First-principles data

Ca₂CdSb₂ (space group Cmc2₁) | r2SCAN+rVV10 | mass density: 4.95 g/cc | energy above the convex hull of competing phases: -36 meV atom⁻¹ | E_coh: 3.23 eV atom⁻¹
CuC2N3 (space group Cmcm) | r2SCAN+rVV10 | net magnetization: 0.0 μB/atom
CuI (space group C2/m) | Meep, on r2SCAN+rVV10 with the gap of HSE06 | wire-grid extinction ratio (ER) at λ = 193 nm: 36.3 dB | wire grid polarizer transmission (193 nm): 23 %
B2 PdCu (space group Pm-3m) | DFT-r2SCAN | E_f: -0.1 eV atom⁻¹; vs measured: formation enthalpy = -25.3 kJ/mol
GeSbTe(0001) surface (space group P3̄m1) | r2SCAN+rVV10 | γ_surf: 0.1 J/m2
BaK₂Mo₂O₈(101̄1) surface (space group R3m) | r2SCAN+rVV10 | γ_surf: 0.5 J/m2
O₃SeZn (space group Pnma) | r2SCAN+D4 | net magnetization: 0.0 μB/atom
Ca3InO4 (space group Pm-3m) | DFT-PBEsol | shear modulus: 61 GPa | elastic modulus (E): 157 GPa
CaIrRh(0 0 1) surface (space group Imma) | DFT-r2SCAN | γ_surf: 1.7 J/m2
O₁₁V₂W₂ (space group P1̄) | r2SCAN+U, harmonic | lowest q = 0 optical phonon wavenumber at the r2SCAN+U level (negative for an unstable mode): 25 1/cm | ω_max(Γ) (r2SCAN+U, no LO-TO splitting): 1077 1/cm | min ω_ph(q) over cell-doubling q (r2SCAN+U, < 0 if imaginary): 22 1/cm | r2SCAN+U most negative phonon frequency (0 if no imaginary modes): 0 1/cm | upper limit of the r²SCAN+U phonon spectrum: 1092 1/cm | average phonon frequency (r2SCAN+U): 406 1/cm
BeCl₂ (space group I4̄3m) | PBE0 | average volume per atom: 26 A^3/atom; vs measured: BeCl2 (Ibam): volume = 22.58 Å³/atom (diffraction)
Cd₂RuSb (space group P4₂/mnm) | DFT-r2SCAN | average volume per atom: 22 A^3/atom
Ag₃AlLu₂Sc₂ (space group P4̄m2) | DFT-PBEsol | net magnetization: 0.0 μB/atom
FeO₂Tl (space group P2₁2₁2₁) | r2SCAN+U | computed min. direct gap: 2.87 eV
O₃Tl₄ (space group P2₁/m), carriers: both | DFT-HSE06 | smallest principal electron effective mass (HSE06): 0.22 m_0 | m_e* (HSE06, heaviest direction): 0.38 m_0 | HSE06 electron DOS mass: 0.48 m_0 | assured m*_DOS,e (HSE06): 0.48 m_0 | N_v*K* (electrons, HSE06): 2 | assured HSE06 conduction-band complexity factor: 2
ZnBeSiO4 (space group R3) | fully quasi-harmonic phonons in HSE06 (with r2SCAN's k-mesh correction) | full-QHA orientation-averaged linear expansion coefficient α_L at 300 K with the HSE06 hybrid functional: 2.7 ppm/°C